crystal & symmetry & case & method & remark & result & lab value \\
\hline
MnFe2Pt & I4/mmm & - & HSE06 hybrid DFT & not the ground state & net moment 2.7 μB per atom & - \\
C & Fd-3m & - & r2SCAN meta-GGA & - & lattice constant a 3.560 Å; density 3.536 g/cm³; mean distance to the nearest neighbour 1.542 Å; mean distance from C to its 4 nearest neighbours 1.542 Å & a = 3.567 Å (diamond, 298 K, natural specimen, X-ray diffraction), density = 3.52 g/cm³ (diamond, CVD) \\
Zr-Co-Cu compound Zr5Co4Cu & No. 123 & - & SG4 & - & lowest optical phonon at the zone centre (negative if imaginary) 38.52 cm⁻¹ & - \\
Ti-Ir-In compound TiIr2In & No. 123 & - & DFT-LDA & - & density of states within about 0.2 eV of the Fermi level 0.576 states/eV per atom; mean Fermi velocity 3.672 10⁵ m/s & - \\
AlSiCN & No. 156 & ε = -2.4% along [11-20], all other strain components zero & DD-r²SCANH & - & calculated band gap 4.7 eV & - \\
ordered Ga0.5Al0.5Te0.125Se0.875 & No. 156 & - & HSE06+D3(BJ) & - & energy of formation -0.7 eV per atom & - \\
AlTlPAs & No. 160 & - & DFT-LDA & - & energy of formation -0.2 eV per atom & - \\
strontium zinc oxide (SrZnO2) & No. 123 & - & r2SCAN meta-GGA & - & energy of formation -2.2 eV per atom & - \\
La-Au-Zn-Sn compound LaAuZn2Sn & No. 107 & - & WC & - & lowest optical phonon at the zone centre (negative if imaginary) 31.33 cm⁻¹ & - \\
ordered CoPSe0.75S0.25 & No. 146 & - & DFT (PBEsol) & doubtful & mean electronic relative permittivity 23.06; long-wavelength refractive index (mean over directions) 4.802 & - \\
barium germanide (Ba2Ge) & No. 225 & - & SCAN & - & volume 43 Å³ per atom & Ba2Ge (Pnma): volume = 38.42 Å³/atom (diffraction) \\
ordered Mg0.6Cd0.4O & No. 166 & - & DFT (PBEsol) & - & energy of formation -2.1 eV per atom & - \\
rubidium palladium mercury chloride (Rb2PdHg2Cl8) & No. 12 & [010]–[001] shear strain: +1.5% & r2SCAN meta-GGA & - & static permittivity 8 & - \\
BaN6 & Fddd & - & optPBE-vdW & - & energy of formation -0.3 eV per atom & BaN6 (P21/m): formation enthalpy = -22.3 kJ/mol (298.15 K) \\
WSbO4 & No. 30 & - & r2SCAN meta-GGA & doubtful: two programs disagree under PBEsol & volume 15 Å³ per atom & - \\
Sb3GaP4 & P3m1 & - & WC & - & hole mass (harmonic mean over directions) 0.296 m_e & - \\